Crystal & Symmetry & Case & observed & Theory & Remark & Result \\
\hline
PdZrSi & #216 & - & - & r2SCAN meta-GGA & - & volume 18.7 Å³ per atom \\
InScYN$_{3}$ & #156 & - & - & GGA-PBEsol & - & theoretical smallest direct gap 1.973 eV \\
ScLaO$_{3}$ & #187 & cell parameters taken from LaLuO$_{3}$ & - & GGA-PBEsol & - & shear modulus (Hill average) 22.35 GPa; Young's modulus (Hill average) 61.61 GPa; elastic constant C11 132.9 GPa; elastic constant C12 71.48 GPa; elastic constant C13 20.44 GPa \\
AgCuAl2 & Fm-3m & - & - & WC & - & density of states within about 0.2 eV of the Fermi level 0.391 states/eV per atom; mean Fermi velocity 9.104 10⁵ m/s \\
rock-salt PbSe & Fm-3m & +1.5% uniaxial strain along [001] & unstrained PbSe (Fm-3m): volume = 28.71 Å³/atom (diffraction) & SCAN & - & volume 29.4 Å³ per atom \\
HfWN$_{2}$ & #187 & - & - & GGA-PBEsol & - & density 15.02 g/cm³; mean distance to the nearest neighbour 2.189 Å; lattice constant a 2.918 Å; lattice constant c 5.849 Å; mean distance from the Hf site to its 6 nearest neighbours 2.322 Å \\
cubic SiB$_{6}$ & - & - & SiB6 (Pnnm): band gap = 0.5 eV (approximate) & GGA-PBEsol & doubtful: the gap is so narrow that the bands may be crossed or inverted & theoretical smallest direct gap 0.564 eV \\
SnGeSSe & #160 & +3% biaxial strain parallel to (0001), zero out-of-plane strain & - & optB88-vdW & - & theoretical smallest direct gap 0.522 eV \\